{"formula": "BaMnGe", "sg": "#129", "case": "pressure: 1 GPa", "xc": "GGA-PBEsol", "volume [Å³/atom]": 26.1, "observed": "BaMnGe (P4/nmm) at ambient pressure: volume = 26.73 Å³/atom (diffraction)"}
{"formula": "Sc4FeRu3In4", "sg": "#44", "xc": "GGA-PBEsol", "average distance between Fe and its 14 nearest neighbours [Å]": 2.987}
{"formula": "Ir2SnGeTe8", "sg": "#2", "xc": "LDA", "remark": "doubtful: it includes the strain energy of another functional's geometry", "mixing energy relative to IrSnTe4 and IrGeTe4 in the C2/m structure [meV/atom]": 5.632}
{"formula": "MgZnS2", "sg": "#122", "xc": "r²SCAN", "ΔE_f [eV atom⁻¹]": -1.31}